* Fe5Ge (space group P-3m1), FM: RPA@PBEsol (remark: doubtful: it includes the strain energy of another functional's geometry) heat of formation -0.04 eV per atom
* K2SnSeTe (space group P21/m), +2.25% uniaxial strain along [010], other dimensions held: r2SCANh computed direct band gap 1.676 eV
* Ir7Zn (space group Fm-3m): SevenNet-0 (machine-learned potential) (remark: without LO-TO splitting) maximum zone-center phonon frequency (no LO-TO splitting) 159 cm⁻¹
* VPt2S6 (space group R-3), alternating spin-up and spin-down (10-10) planes: rVV10 (remark: doubtful: the cells may differ in a second way, such as a distortion that only some of them made, so their differences needn't come from the stated change) computed bandgap 0.00 eV
* SrLa2Nb2O9 (space group I4/mmm): HSE06 hybrid DFT heat of formation -3.24 eV per atom
* K2PuCl6 (space group C2/m): DFT (PBEsol) atomic volume 30.0 Å³ per atom [observed: volume 31.14 Å³/atom (diffraction)]
* LiAuSe (space group Cmcm): PET-MAD-S 1.6 (machine-learned potential) bulk modulus K 25 GPa
* Ag3ZrSe4 (space group Fmm2): DFT (PBEsol) atomic volume 26.3 Å³ per atom
* C6H5NO3 (space group P2_1/m), P = 4 GPa: CAM-B3LYP computed direct band gap 6.818 eV
* LiMnAu2 (space group Fm-3m): SevenNet-l3i5 (machine-learned potential) heat of formation -0.36 eV per atom
* Cu3Au-type HfPt3: DFT (PBEsol) νH 0.292, speed of sound (longitudinal, polycrystalline) 4.631 km/s, aggregate shear-wave velocity VS 2.511 km/s, θD from elastic constants 332.8 K
* VTiTaC3 (space group Imm2): WC electronic DOS in a window of about ±0.2 eV centered on the Fermi energy 0.392 states/eV per atom
* Cr2P2O7 (space group P21/c), on the lattice of Co2P2O7: DFT (PBEsol) highest spin magnetic moment among all atomic sites 3.624 μ_B
* Ta4IrRhAl6 (space group P-3m1): DFT (PBEsol) heat of formation -0.55 eV per atom
* Ga4Al4Te3SeS4 (space group P3m1), -4.5% uniaxial strain along [11-20]: PBEsol+D3(BJ) computed bandgap 0.36 eV
* TiNiPb (space group Cmcm): DFT (PBEsol) (remark: doubtful: the average over energy may be far from the value at the Fermi level itself, and can even change the other way) electronic DOS in a window of about ±0.4 eV centered on the Fermi energy 0.892 states/eV per atom